Cu9Ti2O6(B2O5)2(BO3)2 (P-1): calculated and measured properties

Volume. Calculations give 11.02 Å³/atom with r²SCAN and 10.95 Å³/atom with r2SCAN+U. Experiment gives 10.87 Å³/atom (diffraction).